Simulation summary

compound	space group	method	volume [Å³ per atom]	experiment
AcBC2N2	P-1	DFT (r2SCAN)	15.4	-
Li₂HfSe₂S	Immm	hybrid DFT (HSE06)	19.5	-
Na₂CuFeO₄	P2/m	r2SCAN+U	10.3	-
Li₅Lu₃V₂O₁₀	P-1	r2SCAN+U+rVV10	10.5	-
Ba2CoSi2O7	C2/c	r2SCAN+U	15.0	volume = 14.91 Å³/atom (diffraction)
CrB2	P63/mmc	DFT-PBE	7.8	CrB2 (P6/mmm): volume = 7.82 Å³/atom (diffraction)
Li2Ni3TiO6	Fmmm	r2SCAN+U	9.0	-
CaPbTc₂O₆	Pmn2₁	DFT (r2SCAN)	12.2	-
RbBaMg3As3	P4/nmm	r2SCAN+rVV10	26.4	-
Au₂TcI₆	R-3	r2SCAN+rVV10	32.8	-
TlSbSe₂	P2₁/m	r2SCAN+rVV10	28.1	TlSbSe2 (Cmmm): volume = 28.21 Å³/atom (diffraction)
ZnFeOCl3	Pmm2	r2SCAN+U+rVV10	19.9	-
wurtz-stannite AgCd₂GaS₄	-	hybrid DFT (HSE06)	23.7	volume = 23.30 Å³/atom (293 K, diffraction)
CuTaO3	C2/m	DFT (r2SCAN)	13.7	-
Pt₆Ag₂B	Fm-3m	DFT (r2SCAN)	15.0	-
gersdorffite-P213 (nickel arsenide sulfide)	-	DFT-PBE	15.5	volume = 15.34 Å³/atom (diffraction)